PBEsol0 run on NbScSrBaO₆ (space group P4/nmm, No. 129) finished: computed band gap = 2.73 eV
DFT-PBEsol run on In₄N₃P (space group P-43m, No. 215), silicon substitutional on phosphorus (Si(P)), substitution level 1/4 finished: substitution energy = 2.35 eV
DFT (LDA) run on NiPtSi₂ (space group Pmn2₁, No. 31), iron substitutional on nickel (Fe(Ni)), 25% Fe doping finished: density of states within about 0.4 eV of the Fermi level = 0.311 states/eV per atom
DFT-PBE run on GaB₅Sb₃As₃ (space group Cm, No. 8) finished: energy of formation = 0.28 eV/atom
DFT (LDA) run on InZr₂C MAX phase (space group P6₃/mmc, No. 194) finished: density of states within about 0.4 eV of the Fermi level = 0.344 states/eV per atom
rev-vdW-DF2 run on (110)-oriented Pt₂PdCs₂Se₄ surface (space group Fmmm, No. 69), 5.7 Å thin film (remark: doubtful: it includes the strain energy of another functional's geometry) finished: surface energy = 0.77 J/m2
HSE06@PBE run on MgPbO2 (space group P4mm) finished: computed widest gap near the Fermi level = 2.456 eV, computed gap between filled and empty levels = 2.456 eV
DFT-PBEsol run on Sr2ZrTiO6 (space group I4/m), Cl substituting for O (6-fold site), 1 in 24 finished: substitution energy = 3.81 eV
DFT-PBE run on (001)-oriented TiO₂-II surface, 4.9 Å thin film finished: computed band gap = 2.50 eV; vs experiment: TiO2 (Pbcn): band gap 3.18 eV (powder, nanostructure, valence-loss EELS and UV-VIS diffuse reflectance)
PBE+D3(BJ) run on ScAsSe₂Te (space group R3m, No. 160), sheet, thickness of 2 layers (remark: doubtful) finished: work function = 6.32 eV
PBE+rVV10L run on ordered In₀.₅Al₀.₃₇₅Ga₀.₁₂₅S₀.₅Se₀.₅ (space group Pm, No. 6) finished: mean electron mass = 0.17 m_e
r2SCAN+rVV10 run on NbO (space group Pm-3m), neutral H interstitial, 24-atom cell finished: density of states within about 0.4 eV of the Fermi level = 0.345 states/eV per atom
GFN1-xTB (tight binding) run on RuCo₃Si₈ (space group Pm-3m, No. 221) finished: volume = 14.4 Å³/atom
revPBE run on ordered PbHf₀.₂₅Zr₀.₂₅Ti₀.₅O₃ (space group Imm2, No. 44) (remark: doubtful: it includes the strain energy of another functional's geometry) finished: energy of mixing from Pb2ZrTiO6 and Pb2HfTiO6 in the Amm2 structure = 0.525 meV/atom
DFT (LDA) run on (110)-oriented CuAu-type InMg surface, 9.1 Å thin film finished: work function = 4.19 eV
RPBE run on MnAlGe, (100) film, about 8 Å thick, with Hf for the outermost Mn finished: density of states within about 0.2 eV of the Fermi level = 0.376 states/eV per atom, spin polarisation near the Fermi level = -27.42 %, largest spin moment on one atom = 2.496 μB
B3LYP run on wurtzite InN (space group P63mc), (11-20) surface, 7.2 Å film finished: computed smallest direct gap = 1.636 eV; vs experiment: bulk InN (wurtzite, P63mc): band gap 0.67 eV (300 K)
PBEsol+D3(BJ) run on ordered In₀.₅Al₀.₅P₀.₇₅As₀.₂₅ (space group P1, No. 1), with +0.5% equibiaxial strain parallel to (001) in the ordered crystal's frame finished: computed widest gap near the Fermi level = 1.504 eV, computed gap between filled and empty levels = 1.504 eV
DFT-PBE run on (110)-oriented NaCl-type BaTe surface, 5.0 Å thin film finished: mean distance to the nearest neighbour = 3.324 Å, distance between the film's outermost nuclei = 2.482 Å, shortest distance between two atoms = 3.324 Å
DFT (r2SCAN) run on ilmenite NaSbO₃ finished: lattice constant a = 5.311 Å, lattice constant c = 15.85 Å, density = 4.960 g/cm³, mean distance to the nearest neighbour = 2.050 Å, mean distance from Na to its 6 nearest neighbours = 2.417 Å; vs experiment: a = 5.33, c = 15.98 Å (E2_2 (ilmenite type)), density 4.95 g/cm³ (brizziite, calculated from X-ray cell)
DFT-PBE run on (110)-oriented B2 OsTi surface, 8.7 Å thin film finished: work function = 4.53 eV
HSE06@PBE run on Cd₅MgS₃Te₃ (space group Pm, No. 6), neutral sulfur vacancy (V(S)) (next to 4 Cd), 24 atoms per supercell finished: computed widest gap near the Fermi level = 1.581 eV, computed gap between filled and empty levels = 1.581 eV
DFT-PBE run on (11-20)-oriented GaAl₂P₂As surface (space group P3m1, No. 156), 5.9 Å thin film finished: electron affinity = 4.99 eV
PET-MAD-S 1.6 (machine-learned potential) run on RuNbTi₄C₃N₃ (space group Pm, No. 6) finished: transverse speed of sound in a polycrystal = 4.721 km/s, elastic Debye temperature = 721.7 K